Calculated properties

crystal	space group	case	experiment	theory	remark	result
(1 1 0) rocksalt magnesium sulphide surface	-	11.0 Å film	-	PET-OMAD-S (machine-learned potential)	-	surface energy 0.98 J m-2
beta-indium monoselenide	-	freestanding sheet, 2 layers	-	PBE+D3	-	valence band maximum below the vacuum level 5.65 eV
Mo5As4	I4/m	(110) surface, 6.8 Å film	-	DFT-PBE	doubtful: it includes the strain energy of another functional's geometry	surface energy 1.07 J m-2
HfWO₅	Pmm2, orthorhombic	substitutional N impurity at the O site (site 3 of 6), 5% N	-	DFT-PBEsol	-	lattice parameter a 3.848 Å; b 13.13 Å; length of lattice vector c 3.925 Å; d_avg (doped site to nearest atom) 1.743 Å; atomic volume change ΔΩ/Ω0 1.025 %
face-centered tetragonal indium	-	-	volume = 26.14 Å³/atom (diffraction)	DFT-PBEsol	-	atomic volume 25.6 Å3/atom
Ge₂Si₃	C2/m, monoclinic	substitutional P impurity at the Si site (site 2 of 3), 1 in 18	-	GFN1-xTB (tight binding)	-	computed widest gap in the density of states around EF 0.412 eV; computed occupied-unoccupied gap 0.000 eV
(11-20) CuPt-ordered Ga₂PAs surface	-	7.8 Å film	-	DFT-PBE	-	electron affinity (EA) 4.08 eV
(1 1 0) Heusler LiAg₂Sn surface	-	4.6 Å film	-	DFT-PBE	-	work function 3.90 eV
(1 0 0) GaB₂As₃ surface	Imm2, orthorhombic	3.6 Å film	-	PBE0@PBE	-	valence band maximum below the vacuum level 6.07 eV
SnGe3Si8	Cm	-	-	PET-OMat-S (machine-learned potential)	-	E_f 0.06 eV atom⁻¹
(0001) CrSi2-type tantalum digermanide surface	-	17.9 Å film	-	DFT-PBE	-	work function 4.50 eV
CuCr₂Se₄	I4₁/amd, tetragonal	substitutional Ti impurity at the Cr site, 1 in 8	-	DFT-r2SCAN	-	electronic DOS in a window of about ±0.4 eV centered on the Fermi energy 0.260 states/eV per atom; spin polarization near the Fermi level 50.21 %; net magnetic moment of the simulation cell (spin only) 18.87 Bohr magnetons; largest local spin magnetic moment μ_spin 2.764 Bohr magnetons
MnPdNiAl	P4mm, tetragonal	-	-	PET-OMat-S (machine-learned potential)	-	B0 143 GPa
LiCuTi₄S₈	F-43m, cubic	-	-	DFT-PBE	-	VRH shear modulus G 29.03 GPa; aggregate Young's modulus Y (VRH) 77.55 GPa; highest zone-center phonon frequency of the computed cell 428.5 cm^-1; enthalpy of mixing ΔH_mix from the Fd-3m end members LiTi₂S₄ and CuTi₂S₄ 2.543 meV per atom
(0 0 1) HfZr₂N₃ surface	Immm, orthorhombic	19.3 Å film	-	DFT-PBEsol	-	electronic DOS in a window of about ±0.2 eV centered on the Fermi energy 0.387 states/eV per atom
L12 Mg₃Sn	-	-	-	revPBE+D3(BJ)	-	electronic DOS in a window of about ±0.2 eV centered on the Fermi energy 0.348 states/eV per atom; avg. Fermi velocity vF 11.26 10⁵ m/s
MnCoAl₂	P4/mmm, tetragonal	-	-	PET-OMat-S (machine-learned potential)	-	atomic volume 12.3 Å3/atom
alpha-PtO2	P-3m1	sheet, 2 layers	-	PBE0@PBE	-	electron affinity (EA) 4.76 eV
Rb₃TaO₈	I-42m, tetragonal	neutral vacancy on the Rb sublattice (8-fold site), 24-atom cell	-	DFT (LDA)	-	net magnetic moment of the simulation cell (spin only) 0.999 Bohr magnetons; largest local spin magnetic moment μ_spin 0.091 Bohr magnetons
Sn2PtS3Se3	-	neutral S-on-Sn antisite (next to 3 S and 3 Se) in a sheet, 27-atom cell	-	HSE06@PBE	doubtful	electron affinity (EA) 4.41 eV
Sr₂TiSnO₆	P4mm, tetragonal	-	-	DFT (LDA)	-	atomic volume 12.3 Å3/atom
GeSiO₄	P2₁/c, monoclinic	-	-	DFT-PBE	-	lattice parameter a 5.169 Å; b 4.368 Å; length of lattice vector c 5.168 Å; mass density 5.143 g/cm^3; mean nearest-neighbour (NN) spacing 1.797 Å; lattice parameter β (conventional cell) 114.3 °
BaSr3Hg2Bi4	Cm	-	-	DFT-PBE	doubtful: it includes the strain energy of another functional's geometry	enthalpy of mixing ΔH_mix from the Ibam end members Ba₂HgBi₂ and Sr₂HgBi₂ 6.141 meV per atom
ScInF₆	R-3, rhombohedral	-	-	DFT-PBEsol	-	static k value 6.7
Hf2SiGeO8	Immm	-	-	DFT-PBE	-	effective mass of electrons 0.41 m_0
Li₂MnCoAs₂	P-4m2, tetragonal	substitutional Sn impurity at the As site, 12.5% Sn	-	DFT-PBE	doubtful	lattice parameter a 3.821 Å; length of lattice vector c 6.329 Å; mean dopant–neighbour distance over the 9 closest atoms 2.714 Å; atomic volume change ΔΩ/Ω0 2.350 %
ThRhAl	P-62m	(10-10) surface, 18.4 Å film	-	DFT (LDA)	-	work function 3.20 eV
carbon	I4₁/amd, tetragonal	substitutional P impurity, under -1% of biaxial strain in the (001) plane, 1 in 32	-	PET-OMat-S (machine-learned potential)	-	ΔE_sub 3.29 eV
Pb2SSe	P3m1	(11-20) surface, 10.4 Å film	-	DFT (LDA)	doubtful: it includes the strain energy of another functional's geometry	surface energy 0.53 J m-2
(1 1 0) zincblende gallium(III) nitride surface	-	8.0 Å film	bulk GaN (zincblende, F-43m): band gap = 3.3 eV (low temperature)	DFT-HSE06	-	computed energy gap 2.58 eV
InGaBi₂	P4₂/nmc, tetragonal	-	-	SevenNet-l3i5 (machine-learned potential)	-	minimum optical phonon frequency ω_min at the Γ point (imaginary modes negative) 20.56 cm^-1
MgZn2O3	P3m1	-	-	DFT-PBE	-	E_f -1.81 eV atom⁻¹